TaBeB [C2/m, monoclinic]
functional: r²SCAN
modulus of elasticity in shear: 235 GPa
Young's modulus (Y): 538 GPa

CsGaTe2 [C2/c, monoclinic]
functional: HSEsol
E_f: -0.83 eV atom⁻¹

CsLiSc2Si4O12 [C2/m, monoclinic], temperature: 300
functional: Boltzmann equation in PET-MAD, on a structure that the potential relaxed and DFT didn't
MLIP-BTE mean free path Λ_50 at 50% thermal conductivity accumulation at room temperature: 12.0 nm
MLIP lattice thermal conductivity in the a direction at room temperature from the phonon BTE: 10.36 W/mK
κ_ph,b (300 K, MLIP + BTE): 9.99 W/mK
c-axis phonon thermal conductivity κ_ph at room temperature (Boltzmann transport equation, MLFF): 1.01 W/mK

Sr2LaY2Se4I2 [P3m1, trigonal]
functional: r²SCAN+rVV10
ρλ product: 32.7 10⁻¹⁶ Ω m²
best-axis resistivity scaling figure of merit ρ_0 × λ: 21.8 10⁻¹⁶ Ω m²
spin polarization P of the electric current (P < 0 for minority spin): 0.00 %

Th2N2S [P-3m1, trigonal]
functional: HSE06
theoretical band gap: 2.40 eV

rock-salt niobium carbide [Fm-3m, cubic]
functional: r²SCAN
theoretical band gap: 0.00 eV
experiment: band gap = 0 eV (a metal, no gap)

Ge17Si3Se36S4 [P222, orthorhombic]
functional: HSEsol
atomic volume: 43.1 A^3/atom

Y3AlTe6 [Cmc21]
functional: r²SCAN+rVV10
crystallographic density D_x: 5.45 g cm⁻³
E_hull (compound itself excluded from the hull): 44 meV per atom
E_coh per atom: 4.52 eV atom⁻¹

niobium oxynitride(120) surface [Pca21, orthorhombic]
functional: r²SCAN+rVV10
γ_surf: 2.01 J/m²

Sr14Ge11N6(001) surface [Pmmn, orthorhombic], another termination
functional: r²SCAN+rVV10
γ_surf: 0.95 J/m²

B3ON2F [Pmmn]
functional: r²SCAN+rVV10
modulus of elasticity in shear: 35 GPa
Young's modulus (Y): 87 GPa

LiSc(OCN)2(OH)2 [Cm]
functional: HSE06
ε_∞: 2.51
frequency of the lowest Γ-point optical mode: 62 cm^-1
ω_max(Γ) with LO–TO splitting: 3829 cm^-1

BaMgZn4 [P6/mmm], (10-13) surface
functional: r²SCAN
γ_surf: 0.84 J/m²

YAgO2 [P2/c, monoclinic]
functional: HSE06
E_f: -2.31 eV atom⁻¹

TiPtPb [F-43m]
functional: r²SCAN
remark: with spin-orbit coupling
E_hull (compound itself excluded from the hull): 60 meV per atom

chalcopyrite BeGeN2(112) surface
functional: r²SCAN
remark: may be polar
γ_surf: 3.16 J/m²

L12 MnNi3 [Pm-3m, cubic]
functional: r²SCAN
crystallographic density D_x: 8.59 g cm⁻³
E_hull (compound itself excluded from the hull): -33 meV per atom
E_coh per atom: 4.50 eV atom⁻¹
density of states at the Fermi energy: 0.44 per eV per atom

ZnAl10O16 [R3m]
functional: HSE06
300 K lattice thermal conductivity (LTC) along a from the Peierls–Boltzmann equation using HSE06: 21.64 W/mK
κ_ph,b (300 K, HSE06 BTE): 21.64 W/mK
lattice part of the thermal conductivity parallel to c at room temperature (Boltzmann transport theory, HSE06 hybrid DFT): 21.49 W/mK
mean free path above which phonons carry half of the heat at room temperature (Boltzmann transport, HSE06): 107.2 nm
HSE06-BTE average κ_lat at room temperature with no isotope scattering: 22.14 W/mK
proportion of heat-carrying phonon scattering due to 4-phonon interactions at room temperature (Peierls-Boltzmann equation, HSE06 hybrid functional): 2.3 %

Hf2(BO4)(PO4) [I-4m2, tetragonal], temperature: 300
functional: r²SCAN
LTC in the direction of easiest heat flow at room temperature from the phonon Boltzmann equation at the r2SCAN level: 20.89 W/mK
average LTC at room temperature excluding isotope scattering, from r2SCAN Boltzmann transport calculations: 18.41 W/mK
proportion of heat-carrying phonon scattering due to four-phonon interactions in an r2SCAN BTE calculation at room temperature: 3.8 %
mean free path above which phonons carry half of the heat at room temperature (Boltzmann transport, r²SCAN): 94.4 nm
lattice thermal conductivity along the a axis at room temperature from the Boltzmann transport equation with r2SCAN: 16.99 W/mK
κ_ph(300 K) parallel to b from the Peierls–Boltzmann equation at the r²SCAN level: 16.99 W/mK

Al2BiSb2 [P3m1, trigonal]
functional: r²SCAN
E_f: -0.19 eV atom⁻¹

Sc4Os7Ge6 [Im-3m]
functional: r²SCAN
largest atomic magnetic moment: 0.17 μ_B
saturation magnetic polarisation J_s: 0.05 T
absolute spin polarisation at the Fermi level: 12 %

Zr6Ti2Re(20-1) surface [C2/m, monoclinic]
functional: r²SCAN
γ_surf: 1.91 J/m²

NiPt3O6 [Pbam, orthorhombic]
functional: r²SCAN+U
atomic volume: 11.1 A^3/atom

Al4SnGeTe2 [I-42m, tetragonal]
functional: r²SCAN+rVV10
atomic volume: 28.2 A^3/atom